Simulation summary

With PET-OMAD-S (machine-learned potential), we obtain for hcp Zr (external pressure of 2 GPa) (remark: without LO-TO splitting) a top zone-centre optical mode of 170 cm^-1.
Calculations on TiWC (space group I-4m2) with DFT-PBEsol (remark: without LO-TO splitting) yield a top zone-centre optical mode of 813 cm^-1.
In experiments on InN (F-43m), the highest zone-centre phonon is 457 cm⁻¹ (film, Raman scattering). Calculations on hexagonal InN with DFT-PBEsol (remark: without LO-TO splitting) yield a top zone-centre optical mode of 561 cm^-1.
Calculations on B2AlAs3 (space group I-4m2) with PET-OMAD-S (machine-learned potential) (remark: without LO-TO splitting) yield a top zone-centre optical mode of 657 cm^-1.
Calculations on TaWMo2 (space group Fm-3m) with PET-MAD-S 1.6 (machine-learned potential) (remark: without LO-TO splitting) yield a top zone-centre optical mode of 215 cm^-1.
With PET-OMat-S (machine-learned potential), we obtain for tetragonal YC2 (-3% [001] uniaxial strain) (remark: without LO-TO splitting) a top zone-centre optical mode of 1694 cm^-1.
With MACE-MPA-0 (machine-learned potential), we obtain for TiVGe2 (space group P4/mmm) (remark: without LO-TO splitting) a top zone-centre optical mode of 266 cm^-1.
Experiment gives unstrained BP (zinc blende, F-43m) a highest zone-centre phonon of 794 cm⁻¹ (300 K, Raman scattering). Calculations on zinc-blende BP (+2.4% isotropic strain within the (001) plane) with DFT-PBEsol (remark: without LO-TO splitting) yield a top zone-centre optical mode of 785 cm^-1.
With DFT (LDA), we obtain for antiperovskite Sr3NSb (space group Pm-3m) (remark: without LO-TO splitting) a top zone-centre optical mode of 252 cm^-1.
Calculations on LuCuS2 (space group P3m1) with PET-OMAD-S (machine-learned potential) (remark: without LO-TO splitting) yield a top zone-centre optical mode of 325 cm^-1.
With DFT-PBEsol, we obtain for GeC (space group R-3m) (remark: without LO-TO splitting) a top zone-centre optical mode of 960 cm^-1.
Calculations on LiBaAs (space group P63/mmc) with PET-OMAD-S (machine-learned potential) (remark: without LO-TO splitting) yield a top zone-centre optical mode of 337 cm^-1.
With DFT-PBE, we obtain for BV2 (space group P-3m1) (remark: without LO-TO splitting) a top zone-centre optical mode of 649 cm^-1.
Calculations on MgZnO2 (space group R3m) (+1.5% equibiaxial strain in (0001), other strain components zero) with rigid-ion Morse (force field) (remark: without LO-TO splitting) yield a top zone-centre optical mode of 623 cm^-1.
Calculations on Al3NP2 (space group P3m1) with PBEsol+D3(BJ) (remark: without LO-TO splitting) yield a top zone-centre optical mode of 673 cm^-1.
Calculations on InGaN2 (space group P3m1) with DFT-PBE (remark: without LO-TO splitting) yield a top zone-centre optical mode of 622 cm^-1.
With PET-OMAD-S (machine-learned potential), we obtain for CuAu-I ordered InGaAs2 (space group P-4m2) (remark: without LO-TO splitting) a top zone-centre optical mode of 236 cm^-1.
Calculations on VIr3 (space group Pm-3m) with DFT-PBEsol (remark: without LO-TO splitting) yield a top zone-centre optical mode of 185 cm^-1.
In the lab, SiC (3C (zinc blende), F-43m) at ambient pressure shows a highest zone-centre phonon of 797.5 cm⁻¹ (292 K, FTIR reflectance). Calculations on zinc-blende SiC (external pressure of 6 GPa) with DFT-PBEsol (remark: without LO-TO splitting) yield a top zone-centre optical mode of 809 cm^-1.
With DFT-PBEsol, we obtain for TcSi (space group P213) (remark: without LO-TO splitting) a top zone-centre optical mode of 439 cm^-1.
Calculations on Zr2RuN (space group P63/mmc) with DFT-PBEsol (remark: without LO-TO splitting) yield a top zone-centre optical mode of 507 cm^-1.
Calculations on LaCo2B2 (space group I4/mmm) (+3% strain along the [001] axis, no transverse cell relaxation) with DFT-PBEsol (remark: without LO-TO splitting) yield a top zone-centre optical mode of 603 cm^-1.
With DFT-PBEsol, we obtain for KScO2 (space group R-3m) (remark: without LO-TO splitting) a top zone-centre optical mode of 520 cm^-1.
Experiment gives ZnS (F-43m) a highest zone-centre phonon of 277 cm⁻¹ (Raman scattering at room temperature). With DFT-PBEsol, we obtain for zinc-blende ZnS (space group F-43m) (remark: without LO-TO splitting) a top zone-centre optical mode of 277 cm^-1.